Ce₂LaO₃ (P-3m1) | DFT-PBEsol (remark: doubtful) | D(E) averaged from about 0.2 eV below to about 0.2 eV above E_F 0.961 states/eV per atom
beryllia (BeO) (P4₂/mnm), ε_biax = +1% in the (001) plane | PBEsol+D3 | volume per atom 7.2 Å^3/atom [experiment: unstrained BeO (P42/mnm): volume = 6.97 Å³/atom (diffraction)]